Computed values

At the r2SCAN level, the (0001) surface of InTaS2 (space group P-6m2) shows a work function of 3.64 eV.
In the lab, GaN (P63mc) shows a longitudinal speed of sound of 7.8 km/s (from the single-crystal elastic constants) and a transverse speed of sound of 4.44 km/s (from the single-crystal elastic constants). In the lab, GaN (wurtzite, P63mc) shows a Debye temperature of 600 K. At the r²SCAN, from the elastic constants level, zinc-blende GaN (space group F4̄3m, no. 216) shows a longitudinal sound speed of a polycrystal of 7.53 km/s, a shear sound speed of a polycrystal of 4.29 km/s and a Debye temperature from the elastic constants of 622 K.
According to r²SCANh, Cu₂CdSiS₄ (space group I4̄2m, no. 121) has a static dielectric constant of 8.9.
At the r2SCAN level, NaY2RuO6 (space group P21/c) shows a shear modulus of 65 GPa and a Young's modulus of 165 GPa.
At the r²SCAN with the coupling to phonons level, HfZr₇ (space group P6̄m2, no. 187) shows a Sommerfeld coefficient γ in r2SCAN of 19.41 mJ/(mol K²).
According to r²SCAN+rVV10, Mg₂ZnP₂ (space group P3m1, no. 156) has a lattice thermal conductivity along a at 300 K by the Boltzmann equation in r2SCAN of 2.53 W/(m K), a lattice thermal conductivity along b at 300 K by the Boltzmann equation in r2SCAN of 2.53 W/(m K), a lattice thermal conductivity along c at 300 K by the Boltzmann equation in r2SCAN of 1.53 W/(m K), a free path beyond which half of the heat is carried at 300 K by the Boltzmann equation in r2SCAN of 14.0 nm, a mean lattice thermal conductivity with one isotope of each element at 300 K by the Boltzmann equation in r2SCAN of 2.22 W/(m K) and a share of the heat-carrying phonons' scattering that is by four-phonon collisions at 300 K by the Boltzmann equation in r2SCAN of 10.7 %.
At the r2SCAN level, Ba₃RuO₇ (space group P4/mbm, no. 127) shows a magnetic moment of 0.00 μB/atom.
At the spin-polarised G₀W₀@r²SCAN+U (with r²SCAN+U's spin-orbit coupling added) level, In₃VO₆ (space group R3̄, no. 148) (start: r²SCAN+U) shows a margin from the conduction edge up to the lowest empty d level by G0W0 from r2SCAN+U with spin-orbit coupling of 1.34 eV.
According to r2SCAN, Rh2MnAl (space group Fm-3m) has a share of sunlight that a flat surface absorbs of 45 %, a transmittance of daylight through a film 10 nm thick of 24 %, a plasmonic quality −ε1/ε2 at 633 nm of 0.00, a reflectance at 633 nm of 51 %, a mean ε2 of the transitions between bands from 800 to 2500 nm of 27.7 and a mean absorption of a small sphere in water from 700 to 1350 nm of 5.4 μm² per μm³.
At the r2SCAN level, Ag₂MnSnS₄ (space group I4̄, no. 82) shows a bulk modulus of 57 GPa.
According to r2SCAN, the (112̄0) facet of Ga₃VO₇ (space group R3m, no. 160) has a surface energy of 1.56 J/m2.
According to r²SCAN+rVV10, Sr₃GeO₅ (space group I4cm, no. 108) has a computed band gap of 3.44 eV.